Calculated properties

antifluorite GeMg2 / AMSET without the carriers' screening of phonons (r2SCAN's bands fitted to HSE06's, with spin-orbit coupling) / AMSET-predicted Seebeck coefficient α at 600 K for 10¹⁹ cm⁻³ electron doping: -310 μV K⁻¹ / inverse electron lifetime due to polar phonons in the impurity-free crystal at 600 K: 53.4 per ps / fraction of electron scattering due to polar phonons in the pure crystal at 600 K: 92 % / σ (AMSET, ne = 10¹⁹ cm⁻³, T = 600 K): 143 S/cm
BaGa2SiS6 in P1 / DFT-HSE06 / calculated Eg: 3.9 eV; vs expt.: BaGa2SiS6 (trigonal, R3): band gap 3.75 eV
Ho5S7 in C2/m, wavelength: 633, thickness: 10 / PBEsol, for the best-conducting or the mean polarisation / energy ħω_pl of the lowest plasma resonance (highest-conductivity or mean polarisation): 1.14 eV
YMoC2 in Pnma / DFT-r2SCAN / r2SCAN resistivity of a square wire of width 8 nm at 300 K, including any spin-orbit correction: 55.3 μΩ cm / electron Drude lifetime τD at T = 300 K from r2SCAN, with spin–orbit correction if any: 9.6 fs / phonon-limited resistivity at 77 K from the Ziman formula (r2SCAN, including any spin-orbit correction): 3.74 μΩ cm / unscreened plasma frequency (r2SCAN, spin-orbit corrected where applicable): 3.22 eV / d ln ρe-ph/dT at T = 300 K (r2SCAN, SOC-corrected where applicable): 0.468 % per K / resistivity anisotropy ρ_max/ρ_min (r2SCAN, with any spin-orbit correction): 2.00
TmPO4 in I41/amd / r2SCAN+rVV10 / modulus of elasticity in shear: 77 GPa / Young's modulus: 202 GPa; vs expt.: Young's modulus 162 GPa (polycrystal, 98% dense)
AgSe3Sn2 in Immm / r2SCAN+rVV10 / modulus of elasticity in shear: 24 GPa / Young's modulus: 65 GPa
PSb3Sn2Zn2 in C2 / perturbation theory (r2SCAN) / electronic dielectric constant supplied to AMSET: 15.9
A15 Nb3Ga in Pm-3n / DFT-r2SCAN / V/N: 17 A^3/atom; vs expt.: volume 17.21 Å³/atom (diffraction)